{"formula": "CaMg2P2", "sg": "P-3m1", "xc": "DFT (PBEsol)", "volume [Å3/atom]": 21.2}
{"formula": "GaAlP2", "sg": "P3m1", "case": "at 2 GPa", "xc": "PET-OMAD-S+D3(BJ) (machine-learned potential)", "volume [Å3/atom]": 19.3}
{"formula": "WSi", "sg": "Pm-3m", "xc": "DFT (PBE)", "volume [Å3/atom]": 14.2}
{"formula": "Li2CuSn", "sg": "F-43m", "xc": "DFT-LDA", "volume [Å3/atom]": 14.4, "lab value": "volume 15.49 Å³/atom (diffraction)"}
{"formula": "sodium chloride", "xc": "BLYP", "volume [Å3/atom]": 24.2, "lab value": "volume 22.43 Å³/atom (298 K, diffraction)"}
{"formula": "MgZn2S3", "sg": "I-4m2", "xc": "DFT (PBEsol)", "volume [Å3/atom]": 20.3}
{"formula": "AlB2-type lutetium diboride", "xc": "SevenNet-l3i5 (machine-learned potential)", "volume [Å3/atom]": 11.3, "lab value": "volume 11.26 Å³/atom (diffraction)"}
{"formula": "GaBP2", "sg": "P3m1", "xc": "MACE-MPA-0+D3(BJ) (machine-learned potential)", "volume [Å3/atom]": 15.2}